Computed values

BaVS3 (Pm-3m)
functional: DFT (LDA)
electronic DOS in a window of about ±0.2 eV centered on the Fermi energy: 0.562 states/eV per atom
near-E_F spin polarization: 16.05 %

TaRu₂Ni₃Al₄ (P4mm)
functional: r2SCAN+rVV10
electronic DOS in a window of about ±0.2 eV centered on the Fermi energy: 0.512 states/eV per atom

BaLaMn₂S₅ (P4/mmm), (001) in-plane biaxial strain of +1.5%
functional: OFR2
electronic DOS in a window of about ±0.2 eV centered on the Fermi energy: 0.198 states/eV per atom
near-E_F spin polarization: 54.47 %
largest on-site spin moment: 3.934 μB

tetragonal SrRuO₃ (I4/mcm)
functional: optB86b-vdW
electronic DOS in a window of about ±0.2 eV centered on the Fermi energy: 0.509 states/eV per atom
near-E_F spin polarization: -20.38 %
largest on-site spin moment: 1.169 μB
experimental value: SrRuO3 (Pnma): ordered moment 1.4 μB (for Ru, at a low temperature, by neutron diffraction, on a powder)